First-principles data

Formula  Symmetry  System  experimental value  Method  V/N [Å3/atom]
TiSnS4  Imma  -0.5% uniaxial strain along [010]  -  DFT (PBE)  22
15R-SiC  R3m  -  SiC (P3m1): volume = 10.34 Å³/atom (diffraction)  r2SCAN+D3(BJ)  10
tetragonal TiZrBa2O6  P4/mmm, no. 123  under biaxial strain of +1% in the (100) plane  -  rigid-ion Morse (force field)  14
tetragonal Ni2KSe2  I4/mmm, no. 139  -  volume = 20.49 Å³/atom (300 K, diffraction)  DFT (r2SCAN)  20
tetragonal perovskite TiBaO3  -  -  volume = 12.81 Å³/atom (298 K, diffraction)  DFT (PBE)  13
trigonal ZnCdSeTe  P3m1, no. 156  uniaxially strained by +2.4% along [11-20]  -  DFT (r2SCAN)  29
orthorhombic VHfSiGe  Pmm2, no. 25  under 10 GPa  -  DFT (PBEsol)  15
rhombohedral ordered MgS0.8Se0.2  R3m, no. 160  -  -  DFT-LDA  23
YRh2Si2  I4/mmm  at 2 GPa  -  MACE-MPA-0 (machine-learned potential)  16
CsMn2P2  I4/mmm  -  volume = 23.87 Å³/atom (diffraction)  PET-OMat-S (machine-learned potential)  22
HgZnSSe  P3m1  -4.5% biaxial strain in the (0001) plane  -  Stillinger-Weber (force field)  23
rhombohedral CuTa  R-3m, no. 166  -  -  PET-OMAD-S (machine-learned potential)  15
monoclinic ordered Hf0.5Zr0.5O2  Pc, no. 7  uniaxially strained by +0.8% along [010]  -  DFT (PBEsol)  11
trigonal Ge3SSeTe  P3m1, no. 156  -  -  DFT-LDA  22
trigonal Zn6SeS2Te3  P31m, no. 157  under biaxial strain of +1.6% in the (0001) plane  -  PBEsol+D3  24
orthorhombic Al2NiTi  Pmc21, no. 26  under biaxial strain of +1% in the (100) plane  -  DFT (PBE)  15
rhombohedral Al2NP  R3m, no. 160  uniaxially strained by +1% along [1-100]  -  PET-OMAD-S (machine-learned potential)  15
trigonal Na6S5O  P3, no. 143  uniaxially strained by +1% along [1-100]  -  DFT (PBEsol)  22
Ti2TaVO8  Pmm2  -  -  DFT (PBEsol)  17
hexagonal Zr2SrBaS6  P-6m2, no. 187  -  -  MACE-MPA-0 (machine-learned potential)  26
cubic CaTiO3  Pm-3m  -  CaTiO3 (Pnma): volume = 11.18 Å³/atom (diffraction)  PET-OMat-S (machine-learned potential)  12
AlBSb2  R3m  -  -  DFT (PBEsol)  23
trigonal AlGa2BAs4  P3m1, no. 156  -  -  GFN1-xTB (tight binding)  21
V3Mo  Fm-3m  -  -  SevenNet-0 (machine-learned potential)  14